According to r2SCAN, CrCo₃Rh₅ (space group Imm2, no. 44) has a volume of 13.0 Å³ per atom.
According to PBEsol, ordered Zn₀.₂₅Cd₀.₇₅O₂ (space group R3̄, no. 148) has a volume of 11.7 Å³ per atom.
At the PET-OMAD-S (machine-learned potential) level, Ir₅Pt (space group P4/mmm, no. 123) shows a volume of 14.2 Å³ per atom.
At the r2SCAN+D3(BJ) level, Ga2Ge2TeS (space group P2/m) shows a volume of 25.0 Å³ per atom.
According to PET-OMat-S (machine-learned potential), RhPt₂Pd₈ (space group C2/m, no. 12) has a volume of 15.2 Å³ per atom.
At the rVV10 level, HgTeCl (space group P1̄, no. 2) shows a volume of 32.4 Å³ per atom.
At the r2SCAN level, CoPSe (space group Pbca) shows a volume of 14.7 Å³ per atom.
At the HSE06 level, Li₆Zn₅Sn (space group Immm, no. 71) shows a volume of 15.7 Å³ per atom.
According to MACE-MPA-0 (machine-learned potential), La₂Pt₂NiPd₇ (space group C2/m, no. 12) has a volume of 18.6 Å³ per atom.
According to SOGGA, MgTa₂Se₂S₂ (space group Pnnm, no. 58) has a volume of 18.7 Å³ per atom.
According to r2SCAN, KBiSSe (space group R3m) has a volume of 28.9 Å³ per atom.
According to r2SCAN+D3(BJ), Bi₂Se₃ (space group Cm, no. 8) has a volume of 29.3 Å³ per atom. As measured, Bi2Se3 (R-3m) has a volume of 28.38 Å³/atom (diffraction).